DFT results

LDA predicts that Sb substituting for Ge (site 3 of 4) in Ge4Si3C3 (Cm) (1 in 12) has a D(E) averaged from about 0.4 eV below to about 0.4 eV above E$_F$ of 0.185 states/eV per atom.

As measured, PbTe (Fm-3m) has a = 6.45 Å (single crystal, single-crystal X-ray diffraction). LDA predicts that lead monotelluride (Fm$\bar{3}$m, No. 225) has a cell length a of 6.383 Å.

MACE-MPA-0 (machine-learned potential) gives In$_3$P$_2$As (P$\bar{3}$m1, No. 164) a G$_H$ of 31.81 GPa, a Hill-averaged Young's modulus of 83.35 GPa, an elastic tensor component C$_{11}$ of 114.8 GPa, an elastic tensor component C$_{12}$ of 51.17 GPa, an elastic tensor component C$_{13}$ of 55.45 GPa and an elastic tensor component C$_{33}$ of 104.8 GPa.

PBE gives ordered CsAgI$_{1.5}$Cl$_{1.5}$ (Fmm2, No. 42) (remark: doubtful: the gap is so narrow that the bands may be inverted) a m$_e$* of 0.26 m_e.

In experiments on ReMo2 (phase not stated), the band gap is 0 eV (a metal, no gap). r2SCAN predicts that ReMo$_2$ (Fmmm, No. 69) has a calculated bandgap energy of 0.00 eV.

PBEsol gives the (11-20) surface of HgZn3S4 (P3m1) (3.9 Å film) an E$_{vac}$ − E$_{CBM}$ of 3.65 eV.

PBE predicts that dititanium carbide (I4$_1$/amd, No. 141) has a D(E) averaged from about 0.4 eV below to about 0.4 eV above E$_F$ of 0.526 states/eV per atom.

PBEsol gives a Pb$_{\mathrm{Al}}$ center in ordered In$_{0.5}$Al$_{0.25}$Ga$_{0.25}$P$_{0.5}$As$_{0.5}$ (Fmm2, No. 42) (1 in 4) (remark: doubtful) an energy of substitution of 1.90 eV.

PBE+D3(BJ) gives a 2D slab of ordered GaTe$_{0.5}$Se$_{0.5}$ (P3m1, No. 156) (1 layer) (remark: doubtful) an E$_{vac}$ − E$_{CBM}$ of 4.17 eV.

PET-OMAD-S (machine-learned potential) gives ordered KBa$_{1.5}$SrCa$_{0.5}$ (R3m, No. 160) a cell volume per atom of 57.2 Å^3/atom.

r2SCAN gives Se substituting for N (next to 6 W) in Ta2W2CN3 (P3m1) (1 in 12) an energy of substitution of 4.85 eV.

PET-OMAD-S (machine-learned potential) gives VTiGeSi$_3$ (C2, No. 5) a cell volume per atom of 13.5 Å^3/atom.